Simulation summary

According to r²SCAN, MnFePtNi9 (P4mm) has a magnetic moment of 1.1 μB/atom.
According to GGA-PBE, Co2FePd (#47) has a magnetic moment of 1.6 μB/atom.
According to r²SCAN, NbMoO5 (Amm2) (-1.5% uniaxial strain along [001]) has a magnetic moment of 0.1 μB/atom.
At the PBE+U level, B2NiO6Sn2 (#14) shows a magnetic moment of 0.2 μB/atom.
At the vdW-DF-C09 level, AgIr6Ni (#187) shows a magnetic moment of 0.1 μB/atom.
According to GGA-PBE, CuMn2SSe2 (#156) has a magnetic moment of 1.4 μB/atom.
According to GGA-PBE, Co8Nb3Ta (#160) (biaxially strained by +2% in the (0001) plane, cell otherwise fixed) has a magnetic moment of 0.2 μB/atom.
At the GGA-PBE level, CCo3Na (#38) shows a magnetic moment of 0.0 μB/atom.
According to r²SCAN, FeNi3 (#166) has a magnetic moment of 1.2 μB/atom. Experimentally, Fe0.25Ni0.75 (Pm-3m) has a saturation moment per atom of 1.22 μB (single crystal, 300 K, atomically ordered, volume magnetization).
At the GGA-PBE level, Co5NiPd (#8) (-1% isotropic strain within the (001) plane) shows a magnetic moment of 1.3 μB/atom.
According to GGA-PBEsol, CaO6Ru2Sr (#44) (under uniaxial strain of +2% in the [100] direction, other dimensions fixed) has a magnetic moment of 0.4 μB/atom.
According to GGA-PBE, CoPtCu (P3m1) (on the lattice of CoNiCu) has a magnetic moment of 0.6 μB/atom.
At the GGA-PBE level, CoMnP (P-62m) (started as P-62m) shows a magnetic moment of 1.0 μB/atom. In the lab, CoMnP (Pnma) shows a net moment of 1.01 μB/atom (from the magnetisation).
According to WC, Sr2MnFeO6 (P4/mmm) (+2.25% shear strain between [110] and [001]) has a magnetic moment of 0.7 μB/atom.
At the GGA-PBEsol level, CPbSnTi (#156) (1 GPa) shows a magnetic moment of 0.2 μB/atom.
At the GGA-PBE level, daubréelite (Cr2FeS4) (2 GPa) shows a magnetic moment of 0.3 μB/atom. In experiments on Cr2FeS4 (Fd-3m), the net moment is 0.269 μB/atom (at 4.2 K, by magnetometry, on a single crystal).
At the GGA-PBEsol level, Fe2SiSn (#187) shows a magnetic moment of 0.6 μB/atom.
At the HSE level, Br2Fe2O5Sr3 (#139) (remark: not the ground state) shows a magnetic moment of 0.8 μB/atom.
According to r²SCAN, hexagonal GeMnNi (#194) has a magnetic moment of 1.2 μB/atom.
At the PBE+U level, ZnMnO2 (C2/m) shows a magnetic moment of 0.0 μB/atom.
According to LDA, an ultrathin sheet of Se6Sn2V (both in-plane lattice constants changed by +3%) has a magnetic moment of 0.1 μB/atom.
According to r2SCAN+rVV10, antiperovskite CGaMn3 (#221) has a magnetic moment of 1.9 μB/atom. Experimentally, it has a saturation moment per atom of 0.852 μB (cubic perovskite, ferromagnetic cubic phase).
At the GGA-PBE level, B2Lu2Ni (#127) shows a magnetic moment of 0.0 μB/atom.
At the r²SCAN level, BrNdO (#67) shows a magnetic moment of 0.0 μB/atom.